According to PBE+D4, a (11-20)-oriented surface of β-TeO3 (thickness t = 10.1 Å) has a calculated bandgap of 0.2 eV. When bulk TeO3 (R-3c) is measured, the band gap is 3.1 eV (reanalysis of a published diffuse reflectance spectrum).

At the PET-MAD-S 1.6 (machine-learned potential) level, a 2D form of HfSeTe [P3m1] (layer number N = 1) (remark: doubtful: it includes the strain energy of another functional's geometry) shows a formation energy per atom of -1.2 eV atom⁻¹.

At the PBE+D3(BJ) level, NaLiBa5CaN2 [Amm2] (remark: doubtful: it includes the strain energy of another functional's geometry) shows a formation energy per atom of -0.3 eV atom⁻¹.

According to DFT (PBEsol), the Br_{Se} defect in HgCdSeTe [R3m] (substituted fraction x = 1/7) has a lattice parameter a of 4.530 Å, a cell parameter along the c axis of 21.77 Å, an average distance from the dopant site to its 4 nearest neighbors of 3.025 Å and a relative variation of the volume per atom of 2.301 %.

According to DFT (r2SCAN), a (11-20)-oriented surface of NbSi2C3 [P3m1] (thickness t = 7.9 Å) has an E_vac − EF of 4.2 eV.

At the DFT-LDA level, the (110) surface of MgCd [Pmma] (5.5 Å film) (remark: doubtful) shows a D(E) averaged from about 0.2 eV below to about 0.2 eV above EF of 0.405 states/eV per atom.

At the DFT (PBEsol) level, Ga3As2Sb [Imm2] shows an average volume per atom of 25 A^3/atom.

According to PET-MAD-S 1.6+D3(BJ) (machine-learned potential), Cd2TeSe [P-4m2] has a Debye temperature (elastic) of 162.8 K.

According to PBE+D3(BJ), a 2D form of rhombohedral BiI3 (4 monolayers) has an average nearest-neighbor distance of 3.091 Å, a z_max − z_min of the atomic positions of 24.31 Å and an average interlayer spacing of 6.890 Å.

According to DFT (PBEsol), the Fe_{Ni} defect in Ni-Zn-Al compound NiZnAl4 [I422] (substituted fraction x = 1/4) has an energy of substitution of 0.5 eV.

According to DFT (r2SCAN), Ca substituting for Y in YNbO4 [P2/c] (1 in 4) has a total magnetization of the cell of 0.996 μ_B and a highest spin magnetic moment among all atomic sites of 0.072 μ_B.

At the rSCAN level, a (100)-oriented slab of cobalt phosphide (CoP) (with a thickness of about 8 Å) shows a D(E) averaged from about 0.2 eV below to about 0.2 eV above EF of 0.559 states/eV per atom.

According to DFT (PBEsol), the (11-20) surface of RuMo [R-3m] (5.5 Å film) has an E_vac − EF of 4.1 eV.

At the DFT (PBE) level, the Nb_{Ti} defect in titanium silicide (TiSi) [Cmmm] (substituted fraction x = 1/16) shows a lattice parameter a of 3.620 Å, a unit-cell parameter b of 4.272 Å, a cell parameter along the c axis of 3.809 Å, an average distance from the dopant site to its 12 nearest neighbors of 2.788 Å and a relative variation of the volume per atom of 0.818 %.

According to hybrid DFT (HSE06), a (001)-oriented surface of barium titanium oxide (Ba2TiO4) [I4/mmm] (thickness t = 20.2 Å) has an ionization energy of 4.1 eV.

At the PBEsol+D3(BJ) level, GaAl2B3N3As3 [P-62m] shows an orientationally averaged effective hole mass (harmonic average) of 0.198 m_0.

At the DFT (PBEsol) level, the neutral Zr_{Hf} defect in hafnium zirconium carbide (HfZr3C4) [Pm-3m] (relative to the pure elements, supercell of 32 atoms) shows an energy of formation of 0.1 eV.

At the DFT (PBE) level, the Br_{Cl} defect (next to 2 Li and 4 Na) in sodium lithium manganese chloride (Na4Li2MnCl8) [I4/mmm] (substituted fraction x = 1/16) shows a lattice parameter a of 7.882 Å, a cell parameter along the c axis of 11.08 Å, an average distance from the dopant site to its 6 nearest neighbors of 2.849 Å and a relative variation of the volume per atom of 1.524 %.

At the PBE+D3(BJ) level, a 2D form of ScSbSe2Te [R3m] (3 monolayers) shows a cleavage energy of 0.8 J/m2.

At the DFT (PBE) level, the Sc-Fe-Co-Rh compound Sc4Fe3CoRh4 [P2/m] shows an average volume per atom of 15 A^3/atom.

According to DFT (r2SCAN), a (100)-oriented surface of yttrium scandium indium nitride (YSc2In3N6) [C2/m] (thickness t = 7.0 Å) has an average nearest-neighbor distance of 2.267 Å, a film thickness (nucleus to nucleus) of 4.750 Å and a shortest interatomic distance of 2.171 Å.

At the DFT (r2SCAN) level, a neutral Ti-on-Hf antisite in HfTi4N5 [R-3m] (40-atom cell) shows a D(E) averaged from about 0.4 eV below to about 0.4 eV above EF of 0.402 states/eV per atom.

At the DFT (PBE) level, the (11-20) surface of B2AlAsSb2 [P3m1] (7.6 Å film) (remark: doubtful: it includes the strain energy of another functional's geometry) shows a surface energy of 0.8 J/m2.

At the optB88-vdW level, a (110)-oriented surface of lanthanum iridium phosphide (LaIrP) [I41md] (thickness t = 8.7 Å) shows an E_vac − EF of 3.7 eV.

At the PBEsol+D3 level, the neutral V_{Zn} defect (site 2 of 2) in magnesium zinc oxide (MgZn3O4) [I-42m] (32-site supercell) shows a total magnetization of the cell of 2 μ_B and a highest spin magnetic moment among all atomic sites of 0.409 μ_B.

According to DFT (PBEsol), the La-Mg-Cd compound La2Mg7Cd [C222] has an average volume per atom of 26 A^3/atom.

At the LAK level, the Nb_{Zr} defect in Sn2ZrS4Se2 [P3m1] (substituted fraction x = 1/4) shows a total magnetization of the cell of 1 μ_B and a highest spin magnetic moment among all atomic sites of 0.699 μ_B.

According to DFT (r2SCAN), a (11-20)-oriented surface of wurtzite HgSe (thickness t = 4.4 Å) has an ionization energy of 5.7 eV. Measurements on HgSe (F-43m) find an ionisation energy of 5.8 eV (photoelectric threshold).

According to DFT (PBE), the Hg_{Na} defect in sodium iodide (NaI) [I4/mmm] (-1.2% (001) epitaxial strain, dopant fraction 1/16) has a total magnetization of the cell of 0.926 μ_B and a highest spin magnetic moment among all atomic sites of 0.272 μ_B.

According to hybrid DFT (HSE06), a (110)-oriented surface of beta-CsCl (thickness t = 12.2 Å) has a calculated direct gap Eg,dir of 5.370 eV. In the lab, bulk CsCl (Pm-3m) shows a band gap of 8.4 eV (approximate, exciton absorption not clearly separated, optical absorption).

At the DFT (PBEsol) level, the P_{Se} defect in PtSn3S7Se [R3m] (substituted fraction x = 1/4) shows a total magnetization of the cell of 1 μ_B and a highest spin magnetic moment among all atomic sites of 0.304 μ_B.

According to DFT (r2SCAN), the (10-11) surface of ilmenite NaSbO3 [R-3] (9.0 Å film) (remark: doubtful: it includes the strain energy of another functional's geometry) has a surface energy of 1.1 J/m2.